{"formula": "(Br2)(NH3)2", "sg": "R-3m", "xc": "rev-vdW-DF2", "net moment [μB per atom]": 0.00}
{"formula": "BHf3Sn3Zr2", "sg": "P6_3/mcm, #193", "xc": "DFT-r2SCAN", "energy of formation [eV per atom]": -0.65}
{"formula": "IrNV2", "sg": "P6_3/mmc, #194", "xc": "DFT-r2SCAN", "net moment [μB per atom]": 0.00}
{"formula": "AlBe4Ni", "sg": "F-43m, #216", "xc": "DFT-r2SCAN", "density [g/cm³]": 3.74, "energy above competing phases [meV/atom]": -46, "cohesive energy [eV/atom]": 4.21, "states at Fermi level [per eV per atom]": 0.21}
{"formula": "MoSCl3", "sg": "C2/c", "experimental value": "volume = 23.46 Å³/atom (293 K, diffraction)", "xc": "r2SCAN+D4", "volume [Å³ per atom]": 24.0}
{"formula": "GeMnP2", "sg": "I-42d, #122", "xc": "DFT-PBE", "largest atomic moment [μB]": 3.43, "magnetisation [T]": 0.00, "lead of parallel spins over the best other order [meV per magnetic atom]": -252}
{"formula": "NiS4SeTa2", "sg": "Cmcm, #63", "xc": "DFT-HSE06", "calculated band gap [eV]": 0.10}
{"formula": "F6NiPd2", "sg": "P4_2/mnm, #136", "xc": "r2SCAN+U", "energy of formation [eV per atom]": -1.70}
{"formula": "Fe3V2O8", "sg": "C2/m", "xc": "DFT-r2SCAN", "gain of a non-collinear order over the lowest collinear one [meV per magnetic atom]": 0.0, "gain of a non-collinear order with the crystal held [meV per magnetic atom]": 0.0, "gain of a non-coplanar order over the lowest flat or collinear one [meV per magnetic atom]": 0.0, "gain of the lowest order found, collinear or not, over the try's own [meV per magnetic atom]": 0.0, "net moment per magnetic atom with spins free to turn [μB]": 4.00, "magnetisation with spins free to turn [T]": 0.99}
{"formula": "I7NbTa2", "sg": "I4/mmm, #139", "xc": "r2SCAN+rVV10", "density [g/cm³]": 6.38, "energy above competing phases [meV/atom]": 39, "cohesive energy [eV/atom]": 3.90}
{"formula": "VNiSb2", "sg": "Pmma", "xc": "DFT-r2SCAN", "density [g/cm³]": 7.73, "energy above competing phases [meV/atom]": 42, "cohesive energy [eV/atom]": 3.83, "states at Fermi level [per eV per atom]": 0.33}
{"formula": "O5OsTl3", "sg": "Pmma, #51", "xc": "DFT-r2SCAN", "density [g/cm³]": 8.44, "energy above competing phases [meV/atom]": -32, "cohesive energy [eV/atom]": 4.15}
{"formula": "Ba3(AsO4)2", "sg": "R-3m", "case": "pH: 8", "xc": "a Pourbaix diagram (r2SCAN, with tabulated energies of ions and oxides)", "driving force to decompose in water at pH 8 and 1.23 V [eV per atom]": 0.08, "share of its atoms other than O and H that dissolve or leave as gas at pH 8 and 1.23 V [%]": 100, "volume of the solids with oxygen that it turns into at pH 8 and 1.23 V, over its own": 0.0}
{"formula": "O8Rb3V3", "sg": "P-3m1, #164", "xc": "DFT-r2SCAN", "largest atomic moment [μB]": 1.42, "magnetisation [T]": 0.00}
{"formula": "AuIrF8", "sg": "C2", "xc": "DFT-PBE", "energy of formation [eV per atom]": -1.26}
{"formula": "Sr4GeO6", "sg": "R-3c", "case": "compare: mixture", "xc": "PBEsol against the same mixture", "energy in PBEsol above the mixture of its competing phases [meV per atom]": 62}